DFT results

Task: estimate the r2SCAN result for magnesium metastannate (Cmcm, no. 63).
Answer: maximum zone-centre vibrational frequency of the computational cell 683.0 cm⁻¹

Q: What does LDA+U give for Ga1 Ni2 Sb1 Zr2 (I-42d, no. 122) (remark: doubtful: the gap is so narrow that the bands may be inverted)?
A: The CBM effective mass is 0.26 m0.

Q: What does LDA give for rock-salt TaC (Fm-3m)?
A: The DOS within ~0.2 eV of E_F is 0.305 states/eV per atom and the mean Fermi velocity ⟨v_F⟩ is 9.668 10⁵ m/s.

Task: estimate the r2SCAN result for Al2 Co3 V1 (P4/mmm, no. 123) (+1.2% strain applied along the [001] axis) (remark: doubtful: the cells may be in different spin or electronic states, so their differences needn't come from the stated change; without LO-TO splitting).
Answer: highest phonon wavenumber at q = 0 (without LO–TO splitting) 378 cm⁻¹

Q: What does LDA give for Ge1 La1 Ni1 (P-6m2, no. 187)?
A: The DOS within ~0.2 eV of E_F is 0.915 states/eV per atom and the mean Fermi velocity ⟨v_F⟩ is 3.032 10⁵ m/s.

Q: What does r2SCAN give for Al4 Cu1 Pd2 (P4/mmm, no. 123)?
A: The E_f is -0.61 eV/atom.

Q: What does PBEsol give for As3 B2 Ga1 (I-4m2, no. 119) (remark: without LO-TO splitting)?
A: The highest phonon wavenumber at q = 0 (without LO–TO splitting) is 648 cm⁻¹.

Task: estimate the r2SCAN result for Al1 Cs1 Se3 (Cc, no. 9) (remark: without LO-TO splitting).
Answer: highest phonon wavenumber at q = 0 (without LO–TO splitting) 405 cm⁻¹

Q: What does HSE06 give for Cd4 Se2 Sn1 Te3 (R3m, no. 160)?
A: The DOS within ~0.2 eV of E_F is 0.119 states/eV per atom.

Task: estimate the DSH result for ZnIn3PSe4 (P1).
Answer: calculated bandgap 2.24 eV

Task: estimate the PBEsol result for double perovskite Ba2ScNbO6 (Fm-3m, no. 225) (remark: doubtful: two programs disagree under PBEsol).
Answer: static dielectric constant κ 53.0
In experiments on Ba2ScNbO6 (phase not stated), the static permittivity is 35.7 (ceramic, microwave).

Q: What does HSE06 give for sodium metathioantimonite (C2/c, no. 15) (remark: doubtful: the result may owe much to the strain of another method's geometry)?
A: The calculated direct band gap is 1.052 eV.
Experimentally, NaSbS2 (alloy, Fm-3m) has a smallest direct gap of 2.0 eV (film, optical absorption).